Calculated properties

Formula	Space group	Case	Method	Remark	Volume [Å³/atom]	experiment
HfTa4	C2/m	-	PBEsol	-	18.3	-
Bi2S4Sr	#166	-	LDA	-	25.1	-
BaLa2Cd	P4mm	-	HSE06	-	39.7	-
BInN2	#115	under biaxial strain of +1.5% in the (110) plane	r²SCAN	-	10.2	-
Au2F8Mg	#12	-	BEEF-vdW	-	15.4	Au2F8Mg (P21/c): volume 14.02 Å³/atom (diffraction)
Au6BSn2	Fm-3m	-	PBEsol	-	17.9	-
Cu5NiPt2	#139	under biaxial strain of +1% in the (100) plane	r²SCAN	-	12.5	-
corundum-type O3V2	-	+1.6% axial strain in the [0001] direction	PBEsol	doubtful	9.4	unstrained O3V2 (R-3c): volume 9.86 Å³/atom (diffraction)
BaK2O7Ta2	#139	-	r²SCAN	-	14.7	-
Mo2RuNi	P4/mmm	-	r²SCAN	-	13.7	-
CHf4O	#10	-	PBEsol	-	15.5	-
HfMo2Si4Ti	#6	-	PET-MAD-S 1.6 (machine-learned potential)	doubtful: it relaxed to a cell whose proportions differ from the given one's by over 8%	14.8	-
HfMo2Si6	#21	-	PET-OMat-S (machine-learned potential)	-	14.3	-
NbAuLi	Cmme	-	PET-OMat-S (machine-learned potential)	-	17.2	-
OSe4Zn5	#119	-	PBEsol	-	19.7	-
HfPbSe3Te	#156	under biaxial strain of +1.6% in the (0001) plane	HSE06+D3(BJ)	-	26.5	-
Ge3HfO8	P2/m	-	LDA	-	10.0	-
BiLiS2	#166	under biaxial strain of -0.75% in the (0001) plane	SevenNet-0 (machine-learned potential)	-	21.6	-
GeV	#198	-	PBEsol	-	14.0	-
Br4Cu2KLi	#23	-	vdW-DF-C09	-	25.4	-
AsIn6NP4	#146	under biaxial strain of -1% in the (0001) plane	PBEsol	-	23.4	-
Be2ZnSe3	Cc	-	r²SCAN	-	18.9	-
As4GeHg2Si	#82	-1% axial strain in the [001] direction	PET-OMat-S (machine-learned potential)	-	25.8	-
AlB3PSb3	#160	-	HSEsol	-	18.2	-